DFT results

Formula & Symmetry & System & Functional & Remark & Result & experimental value \\
\hline
topaz (Al2SiO4F2) & - & - & Boltzmann equation in r²SCAN & - & off-diagonal fraction κOD/κL at 300 K (BTE, r2SCAN) 3.21 %; r2SCAN Boltzmann-transport lattice thermal conductivity anisotropy (highest/lowest direction) at 300 K 1.16; smallest eigenvalue of the κL tensor at 300 K (r2SCAN-BTE) 22.86 W/(m K); ⟨Γ/ω⟩ (phonon BTE, r2SCAN, 300 K) 0.63 %; orientationally averaged κ_lat at 300 K from r2SCAN 24.94 W/(m K) & thermal conductivity = 23.4 W/(m K) (topaz, 273 K, mineral) \\
Ruddlesden–Popper Zr2Ba3O7 & - & - & r2SCAN & - & computed band gap 3.72 eV & - \\
ordered Sr0.25Ca0.75VO3 & Pm & - & r²SCAN+U+rVV10 & - & net magnetization 0.00 μ_B/atom & - \\
hcp V & P63/mmc & - & r2SCAN & - & mean atomic volume 13.6 Å3/atom & V (Im-3m): volume = 13.86 Å³/atom (diffraction) \\
CrPdF6 & P-1 & - & r²SCAN+U & - & computed Eg (direct) 0.79 eV; computed SOC-corrected band gap 0.79 eV & - \\
Al2ZnGeN4 & I-42m & - & r²SCAN+rVV10 & - & formation energy -1.03 eV/atom & - \\
SRO & Pnma & (111) surface & r2SCAN & - & surface energy γ 1.42 J m⁻² & - \\
GaZnCuSe3 & Cm & (51-2) surface & r2SCAN & - & surface energy γ 0.44 J m⁻² & - \\
Sc5Ga2Sb2 & Cmce & - & r2SCAN & the magnetic order is undecided & net magnetization 0.10 μ_B/atom & - \\
BaNiO2 & Cmcm & - & a photodiode's simulation (drift-diffusion, with HSE06's gap and AMSET on r²SCAN+U's bands) & - & photodiode cut-off frequency 2.37 GHz; product of 3 dB bandwidth and QE 0.53 GHz; saturation current density J_sat 2708.5 A/cm² & - \\
Bi2BaO4 & C2/m & - & HSE06 with spin-orbit coupling where it matters & - & electron effective mass 0.49 m0 & - \\
PtAsP & P213 & - & r²SCAN+rVV10 & - & net magnetization 0.00 μ_B/atom & - \\